Computed values

1. trigonal K2 Mg2 O7 Si2 [#162], at 4.5 GPa: PBEsol lowest zone-centre optic mode frequency (negative when imaginary) 142.4 cm⁻¹
2. γ-InSe, +2.25% shear strain between [1-100] and [11-20]: r2SCAN+D3(BJ) lowest zone-centre optic mode frequency (negative when imaginary) 40.29 cm⁻¹
3. trigonal F2 O6 P2 Te1 [#147]: SevenNet-l3i5+D3(BJ) (machine-learned potential) lowest zone-centre optic mode frequency (negative when imaginary) -43.04 cm⁻¹
4. monoclinic Br3 Hg2 I1 [#8]: rVV10 lowest zone-centre optic mode frequency (negative when imaginary) 15.21 cm⁻¹
5. rhombohedral Bi1 Mg1 O3 [#148], -1% biaxial strain in the (10-10) plane: r2SCAN lowest zone-centre optic mode frequency (negative when imaginary) 96.69 cm⁻¹
6. tetragonal Ga1 P1 [#136]: PBEsol lowest zone-centre optic mode frequency (negative when imaginary) 27.68 cm⁻¹, isotropic average of the lattice thermal conductivity tensor at room temperature 44.53 W/(m K), κ_lat ⊥ c at room temperature 38.85 W/(m K), κph ∥ c at room temperature 55.91 W/(m K), κl,avg (300 K, no isotope scattering) 46.39 W/(m K) [experiment: Ga1 P1 (F-43m): thermal conductivity = 75.2 W/(m K) (300 K), thermal conductivity = 77 W/(m K) (300 K, handbook value)]
7. trigonal B2 In1 P2 Sb1 [#156]: r2SCAN lowest zone-centre optic mode frequency (negative when imaginary) 63.98 cm⁻¹
8. InS [P63/mmc]: LDA lowest zone-centre optic mode frequency (negative when imaginary) 23.64 cm⁻¹
9. cubic As1 Li3 [#223]: PBEsol lowest zone-centre optic mode frequency (negative when imaginary) 127.7 cm⁻¹, ne − no 0.000
10. Cd2ZnTe3 [P3m1], +1% biaxial strain in the (0001) plane: r2SCAN lowest zone-centre optic mode frequency (negative when imaginary) 27.74 cm⁻¹
11. ScZnGaO4 [Imma]: PBEsol lowest zone-centre optic mode frequency (negative when imaginary) 107.6 cm⁻¹, one-third of the trace of the high-frequency dielectric tensor 4.461, isotropic average of the lattice thermal conductivity tensor at room temperature 12.81 W/(m K), κl,avg (300 K, no isotope scattering) 12.92 W/(m K), static refractive index n(0) averaged over directions 2.112
12. orthorhombic B4 V1 Zr2 [#71], -1.2% biaxial strain in the (001) plane: PBEsol lowest zone-centre optic mode frequency (negative when imaginary) 179.6 cm⁻¹
13. trigonal Hf1 S1 Se3 Ti1 [#156], at 1 GPa: r2SCAN+rVV10 lowest zone-centre optic mode frequency (negative when imaginary) 29.28 cm⁻¹
14. monoclinic Ge [#12]: PBEsol lowest zone-centre optic mode frequency (negative when imaginary) 45.81 cm⁻¹, isotropic average of the lattice thermal conductivity tensor at room temperature 18.25 W/(m K), κl,avg (300 K, no isotope scattering) 19.49 W/(m K) [experiment: Ge (Fd-3m): thermal conductivity = 59 W/(m K) (300 K)]
15. rock-salt InN [#225], +3% uniaxial strain along [110], other dimensions held: PBEsol lowest zone-centre optic mode frequency (negative when imaginary) 218.0 cm⁻¹
16. Sr2PdSe [R-3m]: r2SCAN lowest zone-centre optic mode frequency (negative when imaginary) 83.25 cm⁻¹, isotropic average of the lattice thermal conductivity tensor at room temperature 3.115 W/(m K), κ_lat ⊥ c at room temperature 2.885 W/(m K), κph ∥ c at room temperature 3.575 W/(m K), κl,avg (300 K, no isotope scattering) 3.179 W/(m K)
17. tetragonal Ba1 Ni4 Si4 Sr3 [#107], +2.25% biaxial strain in the (100) plane: r2SCAN lowest zone-centre optic mode frequency (negative when imaginary) 61.47 cm⁻¹
18. tetragonal In1 Sc2 Zn1 [#123]: r2SCAN lowest zone-centre optic mode frequency (negative when imaginary) 114.2 cm⁻¹
19. ZrHfZn4 [F-43m], on the lattice of ZrTiZn4: HSE06 lowest zone-centre optic mode frequency (negative when imaginary) 106.5 cm⁻¹
20. orthorhombic As1 Ga2 In2 Sb3 [#25]: rev-vdW-DF2 lowest zone-centre optic mode frequency (negative when imaginary) -32.65 cm⁻¹
21. rhombohedral Ga7 P4 Sb3 [#160]: PET-OMAD-S (machine-learned potential) lowest zone-centre optic mode frequency (negative when imaginary) 29.31 cm⁻¹, isotropic average of the lattice thermal conductivity tensor at room temperature 11.79 W/(m K), κ_lat ⊥ c at room temperature 13.57 W/(m K), κph ∥ c at room temperature 8.237 W/(m K), κl,avg (300 K, no isotope scattering) 12.02 W/(m K)
22. MnCo2Ga3 [P4/mmm]: PET-OMat-S (machine-learned potential) lowest zone-centre optic mode frequency (negative when imaginary) 101.9 cm⁻¹
23. tetragonal Bi2 Ge1 S1 [#122]: PBEsol lowest zone-centre optic mode frequency (negative when imaginary) -80.20 cm⁻¹
24. orthorhombic Ag2 In1 [#63], -1.5% biaxial strain in the (001) plane: r2SCAN (remark: doubtful: the k-mesh, or the interpolation on it, may be too coarse) lowest zone-centre optic mode frequency (negative when imaginary) 59.68 cm⁻¹